{"compound": "hexagonal IrCuAl2", "space_group": "P-6m2, no. 187", "system": "on the lattice of AgCuAl2", "method": "PBEsol", "density of electronic states g(E) within roughly 0.2 eV on either side of the Fermi level [states/eV per atom]": 0.546}
{"compound": "trigonal Zr3MoAl2N2", "space_group": "P3m1, no. 156", "method": "PBEsol", "density of electronic states g(E) within roughly 0.2 eV on either side of the Fermi level [states/eV per atom]": 0.382}
{"compound": "OsO2", "space_group": "P42/mnm", "system": "at 15 GPa", "method": "WC", "density of electronic states g(E) within roughly 0.2 eV on either side of the Fermi level [states/eV per atom]": 0.419}
{"compound": "tetragonal TiNbRu2", "space_group": "P4/mmm, no. 123", "method": "PBE+SOC", "density of electronic states g(E) within roughly 0.2 eV on either side of the Fermi level [states/eV per atom]": 0.754, "mean carrier speed at the Fermi energy [10⁵ m/s]": 3.446}
{"compound": "hexagonal NbC2", "space_group": "P6/mmm, no. 191", "system": "on the lattice of NbB2", "method": "r2SCAN", "density of electronic states g(E) within roughly 0.2 eV on either side of the Fermi level [states/eV per atom]": 0.494, "mean carrier speed at the Fermi energy [10⁵ m/s]": 7.785, "ħω_p (directional average) [eV]": 9.894, "in-plane Drude plasma frequency [eV]": 9.983, "Drude plasma energy ħω_p along the c axis [eV]": 9.715, "product of resistivity and electron mean free path, averaged over directions [10⁻¹⁶ Ω m²]": 4.358}
{"compound": "trigonal CuAl", "space_group": "P3m1, no. 156", "method": "PBE", "density of electronic states g(E) within roughly 0.2 eV on either side of the Fermi level [states/eV per atom]": 0.288, "mean carrier speed at the Fermi energy [10⁵ m/s]": 8.182}
{"compound": "RuIrAgMo", "space_group": "P3m1", "system": "on the lattice of RuIrAgCu", "method": "LDA", "density of electronic states g(E) within roughly 0.2 eV on either side of the Fermi level [states/eV per atom]": 0.686, "mean carrier speed at the Fermi energy [10⁵ m/s]": 5.159}
{"compound": "Hf2CSn", "space_group": "P63/mmc", "system": "on the lattice of Nb2CSn", "method": "WC", "density of electronic states g(E) within roughly 0.2 eV on either side of the Fermi level [states/eV per atom]": 0.319}
{"compound": "rhombohedral Ba2N", "space_group": "R-3m, no. 166", "system": "+2.4% biaxial strain in the (0001) plane, other dimensions held", "method": "PBE", "density of electronic states g(E) within roughly 0.2 eV on either side of the Fermi level [states/eV per atom]": 0.579, "mean carrier speed at the Fermi energy [10⁵ m/s]": 2.889}
{"compound": "B19 MoIr", "space_group": "Pmma", "method": "PW91+SOC", "remark": "doubtful: the average over energy may be far from the value at the Fermi level itself, and can even change the other way", "density of electronic states g(E) within roughly 0.2 eV on either side of the Fermi level [states/eV per atom]": 0.688}
{"compound": "tetragonal VNbC", "space_group": "I-4m2, no. 119", "system": "on the lattice of VMoC", "method": "PBEsol", "density of electronic states g(E) within roughly 0.2 eV on either side of the Fermi level [states/eV per atom]": 0.833, "ħω_p (directional average) [eV]": 3.528, "in-plane Drude plasma frequency [eV]": 3.996, "Drude plasma energy ħω_p along the c axis [eV]": 2.326, "product of resistivity and electron mean free path, averaged over directions [10⁻¹⁶ Ω m²]": 10.60, "ab-plane ρ × λ [10⁻¹⁶ Ω m²]": 8.259}
{"compound": "Al", "space_group": "Fm-3m", "system": "at 12 GPa", "measured": "Al (Fm-3m) at ambient pressure: plasma energy 15.3 eV (Drude fit to optical data), product of resistivity and mean free path 7.6 10⁻¹⁶ Ω m² (single crystal, by Fuchs' model, residual resistivity against thickness)", "method": "PBE", "density of electronic states g(E) within roughly 0.2 eV on either side of the Fermi level [states/eV per atom]": 0.359, "mean carrier speed at the Fermi energy [10⁵ m/s]": 14.65, "ħω_p (directional average) [eV]": 12.32, "product of resistivity and electron mean free path, averaged over directions [10⁻¹⁶ Ω m²]": 5.182}
{"compound": "cubic RuCu2Al", "space_group": "F-43m, no. 216", "system": "on the lattice of NiCu2Al", "method": "AM05", "remark": "doubtful", "density of electronic states g(E) within roughly 0.2 eV on either side of the Fermi level [states/eV per atom]": 0.331}
{"compound": "omega-Ti", "method": "r2SCAN", "density of electronic states g(E) within roughly 0.2 eV on either side of the Fermi level [states/eV per atom]": 0.788, "mean carrier speed at the Fermi energy [10⁵ m/s]": 2.210}
{"compound": "fcc Cu", "measured": "plasma energy 9 eV (approximate, Drude plasma energy)", "method": "PBEsol", "density of electronic states g(E) within roughly 0.2 eV on either side of the Fermi level [states/eV per atom]": 0.299, "mean carrier speed at the Fermi energy [10⁵ m/s]": 10.87, "ħω_p (directional average) [eV]": 9.086, "product of resistivity and electron mean free path, averaged over directions [10⁻¹⁶ Ω m²]": 6.511}
{"compound": "ZrTiGe", "space_group": "R3m", "method": "SCAN", "density of electronic states g(E) within roughly 0.2 eV on either side of the Fermi level [states/eV per atom]": 0.494, "mean carrier speed at the Fermi energy [10⁵ m/s]": 2.346}